compound  symmetry  case  theory  remark  volume per atom [A^3/atom]  measured
Hf2S2TeSe  P3m1, #156  1 + 1 superlattice  rev-vdW-DF2  -  24.8  -
ThPSe  P4/nmm, #129  -  PBEsol  -  22.4  -
GdScO3  P-3m1  4 + 4 superlattice  MACE-MPA-0 (machine-learned potential)  -  12.9  GdScO3 (Pnma): volume 12.47 Å³/atom (diffraction)
CuNiInSb  P21  2 + 2 superlattice  SevenNet-0 (machine-learned potential)  -  17.8  -
ZnSnO2  P4/nmm, #129  2 + 2 superlattice  PBE+D3(BJ)  -  14.8  -
Sr2Ca2As2O  Cmm2, #35  2 + 2 superlattice  r²SCAN  -  25.2  -
CsSnBrICl  P4/mmm  1 + 1 superlattice  PET-OMAD-S (machine-learned potential)  -  39.4  -
CaCdCl4  C2/m, #12  -  PBE+D3(BJ)  -  26.0  -
Sc2In2AlGaN6  Cm, #8  2 + 2 superlattice  PET-OMat-S (machine-learned potential)  -  13.8  -
α-Sc  -  -  MACE-MPA-0 (machine-learned potential)  -  24.3  volume 24.97 Å³/atom (diffraction)
HfCo2  Fd-3m, #227  -  LDA  -  12.5  volume 13.68 Å³/atom (diffraction)
Al2InGaP2As2  P3m1, #156  3 + 3 superlattice  GFN1-xTB (tight binding)  -  22.7  -
ZrTi2VSi2Ge2  Pmm2  1 + 1 superlattice  PBE  -  15.9  -
CeHfO4  P4/mmm, #123  1 + 1 superlattice  PBEsol  -  11.9  -
ferrite (Fe)  -  -  MACE-MPA-0 (machine-learned potential)  -  11.9  volume 11.64 Å³/atom (10 K, diffraction)
Fe2CoAu  Pmmm, #47  -  PET-OMat-S (machine-learned potential)  -  13.2  -
FeSeS  Pmn21, #31  -  PBEsol  -  14.4  -
CrMoN2  P3m1, #156  2 + 2 superlattice  LDA  -  8.7  -
Mn2FeCoPt2Ni2  P4mm  1 + 1 superlattice  SevenNet-l3i5 (machine-learned potential)  doubtful: it relaxed to a cell whose proportions differ from the given one's by over 8%  12.3  -
CoNiSi4  P4/nmm, #129  2 + 2 superlattice  PET-MAD-S 1.6 (machine-learned potential)  -  12.6  -
BaSrTaSnO6  P4mm, #99  1 + 1 superlattice  PBEsol  -  13.9  -
Ge4S2TeSe  Pm, #6  3 + 3 superlattice  PET-MAD-S 1.6 (machine-learned potential)  doubtful: it relaxed to a cell whose proportions differ from the given one's by over 8%  23.8  -
HfTiSi2  Pmc21, #26  3 + 3 superlattice  PBEsol  -  15.7  -
ScRu3C  Pm-3m, #221  -  PBE  -  13.5  -